Simulation summary

| Formula | Symmetry | System | Method | Remark | Result | expt. |
|---|---|---|---|---|---|---|
| ZnCd4SSe4 | Imm2 | +1.5% shear strain between [100] and [010] | PBEsol | - | lowest optical phonon at the zone centre (negative if imaginary) 33.95 cm⁻¹ | - |
| Rb₂PdBr₆ | #225 | keeping the Rb₂PdCl₆ lattice | PBEsol | doubtful: the gap is so narrow that the bands may be crossed or inverted | theoretical band gap 0.02 eV | - |
| α-NaAlO₂ | - | - | r²SCAN | - | volume 9.4 Å³ per atom | - |
| NiPdAu2Sn8 | I4/mmm | - | PBEsol | - | longitudinal speed of sound in a polycrystal 3.252 km/s; transverse speed of sound in a polycrystal 1.017 km/s; elastic Debye temperature 121.4 K | - |
| Hf₅Mo | #65 | - | PBEsol | - | volume 20.4 Å³ per atom | - |
| CdMg2Se3 | Immm | - | HSE06 | - | theoretical smallest direct gap 1.605 eV | - |
| TaCu | #129 | - | MS-PBEl | - | energy of formation 0.14 eV per atom | - |
| ordered Zr₀.₇₅Ti₁.₂₅N | #44 | - | HSE06 | - | volume 13.5 Å³ per atom | - |
| TaTi₂SiC₄ | #156 | under uniaxial strain of -1.6% in the [0001] direction | r²SCAN | - | volume 12.6 Å³ per atom | - |
| delafossite AgInO₂ | - | - | r²SCAN | - | lattice constant a 3.290 Å; lattice constant c 18.96 Å; density 7.137 g/cm³; mean distance to the nearest neighbour 2.108 Å; mean distance from In to its 6 nearest neighbours 2.184 Å | a = 3.276, c = 18.875 Å (3-layer polytype, powder X-ray diffraction) |
| ZrNbZn6 | P4/mmm | - | optB88-vdW | - | energy of formation -0.30 eV per atom | - |
| Ba4SeTe3 | Cmmm | -1.6% biaxial strain in the (001) plane | r²SCAN | - | lowest optical phonon at the zone centre (negative if imaginary) 41.99 cm⁻¹; mean electronic relative permittivity 5.265; long-wavelength refractive index (mean over directions) 2.295 | - |